{"compound": "anatase TiO2", "space_group": "I41/amd", "system": "at 6 GPa", "method": "PBEsol", "remark": "without LO-TO splitting", "highest zone-center phonon [cm-1]": 643, "experiment": "TiO2 (anatase, I41/amd) at ambient pressure: highest zone-centre phonon = 639 cm⁻¹ (powder, Raman)"}
{"compound": "cubic barium titanium oxide", "system": "-3% [111] uniaxial strain", "method": "GW (G₀W₀@PBE)", "calculated band gap [eV]": 2.98, "experiment": "unstrained BaTiO3 (Pm-3m): band gap = 3.41 eV (thermal gap from high-temperature equilibrium conductivity (above 600 C), conductivity minimum vs PO2)"}